tetragonal TaMo4 (space group I4/mmm, tetragonal)
functional: PBEsol
mean density of states in a window of roughly ±0.4 eV centred on EF: 0.492 states/eV per atom

RbBeF3 (space group P212121), (001) surface, 18.8 Å film
functional: HSEsol
theoretical minimum direct band gap: 8.425 eV

trigonal La3AuAl3Si2 (space group P31m, trigonal), neutral aluminum-on-silicon antisite, calculated in a cell of 27 atoms
functional: r2SCAN
mean density of states in a window of roughly ±0.4 eV centred on EF: 0.427 states/eV per atom

orthorhombic Mg6Zr3Sc5 (space group Amm2, orthorhombic)
functional: PBEsol
average volume per atom: 23 Å³/atom

Rb3KNa2Bi2 (space group P3m1), neutral K-on-Rb antisite (next to 4 Bi, 3 Na and 4 Rb), 32-atom cell, from the pure elements
functional: HSE06
remark: doubtful: it includes the strain energy of another functional's geometry
defect formation enthalpy ΔHf: 0.0 eV

Ti3Ru (space group Cmcm)
functional: HSE12s
mean density of states in a window of roughly ±0.2 eV centred on EF: 0.715 states/eV per atom

rhombohedral Pt2AgB (space group R3m, rhombohedral), (11-20) facet, 4.5 Å thick film
functional: PBEsol
WF: 5.0 eV

alpha-cristobalite BeF2 (space group P41212, tetragonal), (0 0 1) facet, 6.6 Å thick film
functional: r2SCAN
theoretical minimum direct band gap: 8.057 eV

cubic ordered In0.25Ga0.75Sb (space group Pm-3m, cubic)
functional: SevenNet-0 (machine-learned potential)
shear modulus (VRH average): 19.19 GPa
Hill-averaged Young's modulus: 50.63 GPa
highest zone-center phonon frequency of the computed cell: 134.3 1/cm
isotropic Poisson ratio (VRH): 0.319
longitudinal wave speed cL in a polycrystal: 3.319 km s⁻¹
transverse acoustic velocity vT in polycrystalline form: 1.711 km s⁻¹

Bi2Te3 (space group R3m)
functional: HSE06+D3
average volume per atom: 35 Å³/atom
experiment: Bi2Te3 (R-3m): volume 33.95 Å³/atom (diffraction)

monoclinic CdHgZn2Se4 (space group Pm, monoclinic)
functional: HSE06
theoretical largest energy gap near the Fermi level: 1.213 eV
theoretical occupied-unoccupied gap: 1.213 eV

cubic Pd3TlH (space group Pm-3m, cubic), neutral hydrogen vacancy, relative to the pure elements, supercell of 40 atoms
functional: vdW-DF-C09
remark: doubtful: it includes the strain energy of another functional's geometry
defect formation enthalpy ΔHf: 0.7 eV

triclinic Pt2Pd4GeSi2 (space group P1, triclinic), neutral silicon vacancy (site 2 of 2), calculated in a cell of 27 atoms
functional: r2SCAN+D3(BJ)+SOC
mean density of states in a window of roughly ±0.4 eV centred on EF: 0.337 states/eV per atom

V3Cr4 (space group R3m), Mn substituting for V (site 1 of 3), 1 in 12
functional: r2SCAN
mean density of states in a window of roughly ±0.4 eV centred on EF: 0.716 states/eV per atom

trigonal Mg3Cu2Zn2P4 (space group P-3m1, trigonal), zinc-site gold, 1-in-8 replacement
functional: r2SCAN
mean density of states in a window of roughly ±0.4 eV centred on EF: 0.081 states/eV per atom

orthorhombic Cd3ZnS2Se2 (space group Cmm2, orthorhombic), neutral zinc-on-cadmium antisite (site 1 of 2), relative to the pure elements, supercell of 32 atoms
functional: r2SCAN
defect formation enthalpy ΔHf: -0.2 eV